DFT results

DFT-PBEsol run on Fe2As (P4/nmm) finished: a = 3.571 Å, c lattice constant = 5.778 Å, density = 8.412 g cm⁻³, average nearest-neighbor distance = 2.361 Å, minimum interatomic distance = 2.358 Å; vs experimental value: a = 3.628, c = 5.978 Å (295 K, powder X-ray diffraction)
DFT-PBE run on MoPt, film, in (100) orientation,, t_film ≈ 9 Å, surface ∥ parent {0001}_hex, Fe replacing the outermost Mo finished: WF = 4.79 eV
DFT-PBEsol run on Ru2RhCoAl4 (P4/mmm), Mo substituting for Ru, 25% Mo finished: density of states within about 0.4 eV of the Fermi energy = 0.602 states/eV per atom, spin polarization ratio near the Fermi energy = -5.69 %, total magnetization of the cell = 1.445 μB, maximum atom-resolved spin moment = 0.604 μB
DFT (LDA) run on GaAl2N3 (P2), S substituting for N (next to 2 Al and 2 Ga), 1 in 12 (remark: doubtful: it includes the strain energy of another functional's geometry) finished: energy of substitution = 3.06 eV
r2SCAN+D3(BJ) run on Al2PSb (R3m), (11-20) surface, 18.5 Å film finished: conduction band minimum below the vacuum level = 4.26 eV
PBE+D3(BJ) run on β-gallium(II) sulfide (P63/mmc, No. 194), ultrathin sheet, layer number N = 1 finished: conduction band minimum below the vacuum level = 3.72 eV
DFT (LDA) run on RuCo2 (P-3m1, No. 164), (0001)-oriented surface, 12.5-Å-thick slab (remark: doubtful: it includes the strain energy of another functional's geometry) finished: γ_surf = 2.90 J m⁻²
PET-OMat-S (machine-learned potential) run on K4I3Cl (Im-3m, No. 229) finished: average volume per atom = 38.3 A^3/atom
DFT-PBEsol run on CuPt-ordered InAlP2 (R3m), S substituting for P (next to 3 Al and 1 In), 1 in 14 finished: energy of substitution = 0.32 eV
PET-OMat-S (machine-learned potential) run on sodium aluminate (NaAlO2) (Pna21, No. 33) finished: average volume per atom = 12.7 A^3/atom
PBE0@PBE run on wurtzite gallium nitride finished: calculated bandgap energy = 3.86 eV; vs experimental value: band gap 3.4 eV (wurtzite, at Γ)
PBE+D3(BJ) run on 3R-MoS2 (R3m), sheet, 4 layers (remark: doubtful) finished: conduction band minimum below the vacuum level = 4.17 eV; vs experimental value: MoS2 (P63/mmc): electron affinity 4 eV
PET-OMat-S (machine-learned potential) run on CoPd (R-3m, No. 166), neutral palladium-on-cobalt antisite, in the palladium-rich limit, using a cell of 32 atoms finished: formation energy E_f = -0.07 eV
DFT-r2SCAN run on MoReS4, neutral vacancy on the rhenium sublattice in a sheet, 36-atom supercell finished: WF = 5.04 eV
DFT-PBEsol run on HfZrTiN3 (Imm2, No. 44) finished: density of states within about 0.2 eV of the Fermi energy = 0.374 states/eV per atom
DFT-PBE run on BiSb3S2Te4 (Cm), (010) surface, 6.3 Å film (remark: doubtful: the cells may differ in a second way, such as a distortion that only some of them made, so their differences needn't come from the stated change) finished: γ_surf = 0.33 J m⁻²